Simulation summary

Q: What does r2SCAN give for IrMoB (Pnma)?
A: The bulk modulus K is 326 GPa.

Task: estimate the r2SCAN result for Na2RhF6 (P-31m).
Answer: bulk modulus K 49 GPa

Task: estimate the r2SCAN result for ThMo6S8 (R-3).
Answer: bulk modulus K 107 GPa

Task: estimate the r2SCAN result for SnPt4 (I4/m).
Answer: bulk modulus K 226 GPa

Q: What does r²SCAN+rVV10 give for Ca6Sb2Te3 (C2/m)?
A: The bulk modulus K is 31 GPa.

Q: What does r2SCAN give for AlCoO3 (R-3)?
A: The bulk modulus K is 263 GPa.

Task: estimate the PBEsol result for In5Rh3SiTe (Fmm2).
Answer: bulk modulus K 112 GPa

Task: estimate the r2SCAN result for CoSc9Ga2Ta3Nb9O48 (P2).
Answer: bulk modulus K 191 GPa

Task: estimate the r2SCAN result for CoFe3Sc2 (R-3m).
Answer: bulk modulus K 127 GPa

Task: estimate the r²SCAN+U+rVV10 result for Mn2GeSi4O12 (P-1).
Answer: bulk modulus K 81 GPa

Task: estimate the r2SCAN result for PbNbTa (P4/nmm).
Answer: bulk modulus K 74 GPa

Q: What does r2SCAN give for Ca3Sr3Li8Si4N12 (P2)?
A: The bulk modulus K is 102 GPa.

Task: estimate the r²SCAN+rVV10 result for KSn2Sb2 (C2/m).
Answer: bulk modulus K 31 GPa

Q: What does r2SCAN give for IrSr3O6 (P-31c)?
A: The bulk modulus K is 89 GPa.

Q: What does r²SCAN+U give for TaNi2K3O6 (C2/m)?
A: The bulk modulus K is 112 GPa.

Task: estimate the r2SCAN result for TmLaO2Te (I4mm).
Answer: bulk modulus K 81 GPa

Q: What does r2SCAN give for Sn3Mn (P-1)?
A: The bulk modulus K is 45 GPa.

Task: estimate the r2SCAN result for Al13Ti2Sc5 (P4/mmm).
Answer: bulk modulus K 92 GPa

Task: estimate the r2SCAN result for InNi12Zr3 (P-4m2).
Answer: bulk modulus K 189 GPa

When CeSiO4 (I41/amd) is measured, the bulk modulus is 171 GPa (zircon, powder, 300 K, high-pressure synchrotron XRD).
Q: What does r2SCAN give for CeSiO4 (I41/amd)?
A: The bulk modulus K is 168 GPa.

Q: What does r²SCAN+rVV10 give for VPdKO4 (C2/m)?
A: The bulk modulus K is 33 GPa.

Task: estimate the r2SCAN result for Ga2Co6N (I4/mmm).
Answer: bulk modulus K 196 GPa

Task: estimate the r²SCAN+rVV10 result for LiSrAs (P-6m2).
Answer: bulk modulus K 42 GPa

Task: estimate the r2SCAN result for Nd5NSe4 (C2/m).
Answer: bulk modulus K 81 GPa

Task: estimate the r2SCAN result for Hf2SbN2 (C2/m).
Answer: bulk modulus K 112 GPa

Q: What does PBEsol give for OsW2N (P-6m2)?
A: The bulk modulus K is 396 GPa.

Task: estimate the r²SCAN+rVV10 result for Sc2KSb2 (I4/mmm).
Answer: bulk modulus K 21 GPa

Task: estimate the r²SCAN+rVV10 result for CdCa3O4 (Cmmm).
Answer: bulk modulus K 127 GPa

Q: What does r²SCAN+rVV10 give for patrónite (VS4)?
A: The bulk modulus K is 22 GPa.

Q: What does r²SCAN+rVV10 give for W5Ag2S12 (P2)?
A: The bulk modulus K is 40 GPa.

Task: estimate the r²SCAN+D4 result for Bi2Se2S (R-3m).
Answer: bulk modulus K 31 GPa

Q: What does r2SCAN give for In6PtPd4Ni13N4 (Pmm2)?
A: The bulk modulus K is 186 GPa.